First-principles data

HSE06 hybrid DFT run on CsCl-type MnPd, biaxially strained by +1.2% in the (001) plane (remark: not the ground state) finished: density of states within about 0.2 eV of the Fermi level = 0.311 states/eV per atom, spin polarisation near the Fermi level = -16.93 %, largest spin moment on one atom = 4.468 μB, mean in-plane stress, positive in tension = -1.388 GPa; vs experiment: unstrained MnPd (P4/mmm): ordered moment = 4.4 μB (for Mn, neutron diffraction)
r2SCAN meta-GGA run on Mg2AgZn2Hg (space group C2/m, monoclinic), +2.25% (001) biaxial strain, out-of-plane dimension fixed (remark: without LO-TO splitting) finished: top optical phonon = 228 cm-1
DFT (PBEsol) run on AgCuAlGaTe4 (space group I-4) finished: energy of formation = -0.2 eV/atom
HSE06 hybrid DFT run on MnSnBr6 (space group R-3, rhombohedral) finished: largest spin moment on one atom = 4.665 μB
r²SCAN+SOC run on NbPt2 (space group Immm, orthorhombic), under uniaxial strain of +1% in the [010] direction finished: volume = 16 Å³/atom; vs experiment: unstrained NbPt2 (Immm): volume = 15.60 Å³/atom (diffraction)
DFT (PBEsol) run on Si2GeSn (space group Cm) finished: electron-phonon coupling constant λ = 0.641, electrons' mean free path at 300 K = 8.651 nm
HSE06 hybrid DFT run on hafnium(IV) selenide (space group R-3m, rhombohedral) finished: computed band gap = 1.0 eV; vs experiment: HfSe2 (P-3m1): band gap = 1.1 eV
MACE-MPA-0 (machine-learned potential) run on Ag4NiAu (space group P4/mmm, tetragonal) finished: bulk modulus = 97 GPa